First-principles data

r2SCAN+rVV10 run on triclinic Hf₃ZrO₈ (space group P-1) finished: ΔHf = -3.81 eV atom⁻¹
GW (G0W0@PBE) run on MgGeN2 (space group R-3m) finished: calculated E_gap = 3.39 eV; vs lab value: MgGeN2 (Pna21): band gap = 4.28 eV (film, optical transmittance)
GGA-PBEsol run on CoVO4 (space group Cmmm) finished: DOS near EF (about ±0.2 eV) = 0.477 states/eV per atom
DFT-LDA run on hexagonal RuCoSn₂ (space group P6/mmm) finished: net spin moment = 0.04 μB/atom